First-principles data

Formula & Symmetry & System & observed & Functional & Remark & Result \\
\hline
NbPtZn & Cmcm & - & - & DFT-HSE06 & doubtful: it relaxed to a cell whose proportions differ from the given one's by over 8% & density of states within about 0.2 eV of the Fermi level 0.303 states/eV per atom \\
Zn$_8$S$_3$Se$_5$ & R3m & - & - & DFT-PBEsol & - & formation energy -0.72 eV per atom \\
CrB-type YGe & - & - & - & SevenNet-l3i5 (machine-learned potential) & without LO-TO splitting & highest zone-center phonon frequency 196 cm⁻¹ \\
rock-salt CdS & - & - & CdS (F-43m): highest zone-centre phonon = 246 cm⁻¹ (film, 4.1 nm, 100 K, in situ resonant Raman) & rVV10 & without LO-TO splitting & highest zone-center phonon frequency 124 cm⁻¹ \\
VTaC$_2$ & P4mm & - & - & optB88-vdW & doubtful: it includes the strain energy of another functional's geometry & formation energy -0.63 eV per atom \\
MnP-type PdSi & Pnma & - & volume = 14.65 Å³/atom (diffraction) & DFT-r2SCAN & - & volume 14.8 Å³ per atom \\
WPd$_3$ & I4/mmm & uniaxial [110] strain of -1% & - & DFT-r2SCAN & without LO-TO splitting & highest zone-center phonon frequency 239 cm⁻¹ \\
K$_4$ZnSb$_2$ & R$\bar{3}$m & (10$\bar{1}$0) plane strained biaxially by -1% & - & vdW-DF-cx & - & volume 41.5 Å³ per atom \\